DFT results

Formula, Symmetry, Case, experiment, Method, Theoretical smallest direct gap [eV]
ordered YSc0.5Al0.5N2, R-3m, -, -, PBE0, 2.953
AlCl3, C2/m, (001) plane strained biaxially by +2%, -, r²SCAN+rVV10, 5.861
ordered Sc0.5Al0.5N, P3m1, (0001) plane strained biaxially by +3%, -, GW (G₀W₀@LDA), 3.627
ordered In0.5Ga0.5P, P3m1, -, "In0.5Ga0.5P (alloy, F-43m): band gap 1.9 eV (295 K)", DFT-r2SCAN, 1.067
wurtzite MgTe, -, -, "band gap 3.49 eV (β, wurtzite, direct)", GW (G₀W₀@PBE), 3.742
AlB3N2P2, Pmm2, -, -, r²SCAN0, 2.745
ordered CdSe0.5Te0.5, P3m1, (0001) plane strained biaxially by -0.8%, -, LAK, 0.954
TiSO5, Pnma, at 6 GPa, -, PBEsol0, 4.506
Al2BP3, P3m1, keeping the Ga2BP3 lattice, -, DFT-HSE06, 2.103
GeSi10Sn, Cm, -, -, GFN1-xTB (tight binding), 0.412
GeN8Si3SnZr, R3m, +2.4% uniaxial deformation along [0001], -, DFT-PBEsol, 0.809
Cu3In2O6Sc, C2/m, -1.5% uniaxial deformation along [100], -, DFT-PBE, 1.301
LiBeAs, P4/nmm, +2.25% biaxial strain in the (110) plane, -, HSE06@PBE, 1.949
HfLi2O6W, R3, -, -, HSE06@PBE, 4.941
ordered Mg0.5Zn0.5O, Pmm2, -, "Mg0.5Zn0.5O (alloy, P63mc): band gap 4.5 eV (film)", RPBE, 2.374
AlB2N3, P63/mcm, -, -, DFT (LDA), 2.881